In the lab, CsAg5Te3 (P42/mnm) shows a = 14.672, c = 4.601 Å (diffraction). Calculations on CsAg5Te3 (P42/mnm) with revTPSS yield a lattice parameter along the a axis of 14.582 angstrom and a c of 4.491 angstrom. With rVV10, we obtain for TaCaO2N (Pmc21, No. 26) a lattice parameter along the a axis of 7.872 angstrom, a unit-cell parameter b of 5.600 angstrom and a c of 5.726 angstrom. Experiment gives CoBr2 (P-3m1) a = 3.728 Å (CdI2 type). Calculations on CdI2-type CoBr2 with DFT (LDA) yield a lattice parameter along the a axis of 3.535 angstrom and a c of 5.611 angstrom. In experiments on TiO2 (P42/mnm), a = 4.594, c = 2.959 Å (rutile). Calculations on rutile TiO2 (P42/mnm) with rVV10 yield a lattice parameter along the a axis of 4.648 angstrom and a c of 2.982 angstrom. With vdW-DF2, we obtain for BaLa2In2Se7 (Pbam) a lattice parameter along the a axis of 12.647 angstrom, a unit-cell parameter b of 13.524 angstrom and a c of 4.329 angstrom. In the lab, ZnCaOS (P63mc) shows a = 3.757 Å (hexagonal). With RPBE, we obtain for ZnCaOS (P63mc, No. 186) a lattice parameter along the a axis of 3.819 angstrom and a c of 11.677 angstrom. Experimentally, TaC (Fm-3m) has a = 4.454 Å (NaCl type, powder, 300 K, X-ray diffraction). With rVV10, we obtain for rock-salt TaC (Fm-3m, No. 225) a lattice parameter along the a axis of 4.506 angstrom. As measured, In2CdO4 (Fd-3m) has a = 9.165 Å (spinel). Calculations on spinel In2CdO4 (Fd-3m, No. 227) with PBE0 yield a lattice parameter along the a axis of 9.190 angstrom. As measured, CeRu2Si2 (I4/mmm) has a = 4.19, c = 9.78 Å. With r2SCANh, we obtain for CeRu2Si2 (I4/mmm) a lattice parameter along the a axis of 4.204 angstrom and a c of 9.815 angstrom. With DFT (LDA), we obtain for PdCs2Se8 (I41/acd, No. 142) a lattice parameter along the a axis of 14.578 angstrom and a c of 12.454 angstrom. With optB88-vdW, we obtain for Tl2CeP2S7 (P21/c) a lattice parameter along the a axis of 9.239 angstrom, a unit-cell parameter b of 6.767 angstrom, a c of 20.637 angstrom and a beta of 107.89 deg. As measured, ZnGa2O4 (Fd-3m) has a = 8.334 Å (cubic normal spinel). With DFT-HSE06, we obtain for spinel ZnGa2O4 (Fd-3m) a lattice parameter along the a axis of 8.345 angstrom. When Fe (Im-3m) is measured, a = 2.86 Å. With vdW-DF2, we obtain for α-Fe a lattice parameter along the a axis of 2.893 angstrom. As measured, SnGeS3 (P21/c) has b = 10.22, c = 6.873 Å (on the paper's own axes). Calculations on SnGeS3 (P21/c, No. 14) with r2SCANh yield a lattice parameter along the a axis of 7.547 angstrom, a unit-cell parameter b of 10.834 angstrom, a c of 6.832 angstrom and a beta of 106.21 deg. In experiments on InCl (P213), a = 12.368 Å (cubic). With r2SCAN+rVV10, we obtain for α-InCl (P213) a lattice parameter along the a axis of 12.148 angstrom. Measurements on NbFe2 (P63/mmc) find a = 4.834, c = 7.88 Å (hexagonal). With revTPSS, we obtain for C14 Laves phase NbFe2 (P63/mmc) a lattice parameter along the a axis of 4.742 angstrom and a c of 7.829 angstrom.